Pb$_2$AlNbO$_6$ (No. 123) / DFT-PBE / calculated lowest direct bandgap 0.862 eV
siderite (FeCO$_3$) (No. 167) / revTPSS (remark: doubtful: the run may have ended in a false, metastable or unconverged electronic or spin state) / electronic density of states near the Fermi level (within about 0.2 eV) 0.819 states/eV per atom / DOS spin polarization near E$_F$ -100 %
orthorhombic MgSiN$_2$, (010) plane strained biaxially by +2.4% / PET-OMat-S (machine-learned potential) / cell volume per atom 11.2 Å^3/atom
LaI$_2$ (No. 139) / vdW-DF-cx / cell volume per atom 34.4 Å^3/atom [observed: volume 35.81 Å³/atom (diffraction)]
PtNiSi$_4$ (No. 166), pressure: 2.5 GPa / rSCAN / electronic density of states near the Fermi level (within about 0.2 eV) 0.301 states/eV per atom
HfV$_2$IrO$_8$ (No. 12) / PET-OMat-S (machine-learned potential) / lowest optical phonon frequency at Γ (imaginary shown as negative) 71.07 cm-1
GaAlAs2 (P3m1) / PET-MAD-S 1.6 (machine-learned potential) / stiffness matrix element C44 32.46 GPa / ν$_{VRH}$ 0.252 / empirically predicted hardness H$_V$ 6.051 GPa / longitudinal sound velocity v$_l$ (polycrystalline) 5.197 km/s / v$_t$ (polycrystal) 2.994 km/s / Debye temperature Θ$_D$ from the average sound velocity 348.6 K
Na3BN2 (P21/c), +0.8% biaxial strain in the (100) plane / revTPSS / direction-averaged hole mass m$_h$ (harmonic mean) 3.392 mₑ